DFT results

| Formula | Symmetry | Case | Functional | Remark | Result | experimental value |
|---|---|---|---|---|---|---|
| Bi₂Te₃ | R3̄m | nanosheet, 2 layers | PBE+D3(BJ) | - | EA 4.42 eV | Bi2Te3 (R-3m): electron affinity 5.2 eV |
| Y₂In₂AlN₅ | Imm2 | - | SevenNet-l3i5 (machine-learned potential) | - | atomic volume 13.0 A^3/atom | - |
| ordered Cd₀.₅Zn₀.₅Br₂ | P1̄ | - | PET-OMAD-S+D3(BJ) (machine-learned potential) | - | atomic volume 25.1 A^3/atom | - |
| Li₃As | Fm3̄m | (110) facet, 10.8 Å film | HSE03 | - | calculated direct gap E_g,dir 1.438 eV | - |
| In₂GaAsP₂ | Cc | - | DFT-r2SCAN | - | density 4.908 g/cm^3; mean distance to the closest neighbouring atom 2.447 angstrom; unit cell dimension a 7.131 angstrom; cell length b 12.36 angstrom; cell parameter along the c axis 7.093 angstrom; β angle of the conventional unit cell 109.2 degrees | - |
| FeB-type TiSi | - | Ta dopant on a Ti site (Ta_Ti), 6.25% Ta | DFT-PBEsol | - | density of states N(E) averaged over approximately E_F ± 0.4 eV 0.413 states/eV per atom | - |
| Zn₂Mn₃O₈ | P6₃mc | - | DFT-PBE | - | largest single-site spin moment (m_max) 2.444 μ_B | - |
| ordered W₀.₅Mo₀.₅Ge₀.₅Si₁.₅ | Amm2 | (010) facet, 9.1 Å film | vdW-DF-cx | - | calculated bandgap energy 0.00 eV | - |
| beta-SnTe | - | (001) facet, 12.5 Å film | rSCAN | doubtful: it includes the strain energy of another functional's geometry | γ_surf 0.17 J/m² | - |
| InGaS₃ | R32 | (101̄0) facet, 7.4 Å film | HSE06@PBE | - | calculated direct gap E_g,dir 2.430 eV | bulk InGaS3 (P61): band gap 2.73 eV (imaging spectroscopic ellipsometry) |
| LuOF | R3̄m | (0001) facet, 18.6 Å film | DFT (LDA) | - | ionization energy 6.86 eV | - |
| SrCa2F6 | I4/mmm | (100) surface, 7.8 Å film | PBE+D3(BJ) | - | ionization energy 6.69 eV | - |
| α-Co | P6₃/mmc | (0001) facet, 15.8 Å film | DFT-PBE | doubtful: it includes the strain energy of another functional's geometry | γ_surf 2.11 J/m² | Co (β (HCP), P63/mmc): mean surface energy 2.1 J/m² |
| NbRu₂Al | P4/mmm | (110) facet, 6.5 Å film | DFT (LDA) | - | mean distance to the closest neighbouring atom 2.567 angstrom; film thickness measured between the outermost atomic centers 4.536 angstrom; minimum interatomic distance 2.490 angstrom | - |
| ScB₂ | - | thin (112̄0)-oriented layer, about 8 Å thick | DFT-r2SCAN | - | vacuum work function 3.77 eV | - |
| Pb2ZrTiO6 | Pmm2 | - | DFT-PBE | - | atomic volume 14.4 A^3/atom | - |